Calculations on Ba₂Sr₂Ti₂Te₃Se₅ (P1, no. 1) with PET-OMat-S (machine-learned potential) yield a volume of 34 A^3/atom.
With PBEsol, we obtain for MgCdZn₂Se₄ (P-42m, no. 111) a volume of 25 A^3/atom.
With BLYP+D3, we obtain for Al2S2ClBr (Cm) a volume of 25 A^3/atom.
Calculations on W₃Cr (Cmmm, no. 65) with HSE06 yield a volume of 15 A^3/atom.
Calculations on L12 Pt₃Al with PBEsol yield a volume of 15 A^3/atom.
With HISS, we obtain for HfWGa (Imma, no. 74) a volume of 17 A^3/atom.
Calculations on GeH3Cl (Cmc21) (at 1.5 GPa) with rev-vdW-DF2 yield a volume of 14 A^3/atom.
Calculations on RhSn₂ (I4/mcm, no. 140) (under biaxial strain of +2% in the (110) plane) with r2SCAN yield a volume of 20 A^3/atom. Experimentally, unstrained RhSn2 (I4/mcm) has a volume of 19.37 Å³/atom (diffraction).
Calculations on SiGe (Pmma, no. 51) with PET-OMat-S (machine-learned potential) yield a volume of 22 A^3/atom.
With r2SCAN, we obtain for Sr₂Cr₃As₂O₂ (I-4m2, no. 119) a volume of 17 A^3/atom.
Calculations on Ag₄Zn₂Ga (Cmmm, no. 65) with HSE06 yield a volume of 18 A^3/atom.
Calculations on Cd2Hg3S3Se2 (Imm2) (+2.4% biaxial strain in the (001) plane) with PBEsol yield a volume of 27 A^3/atom.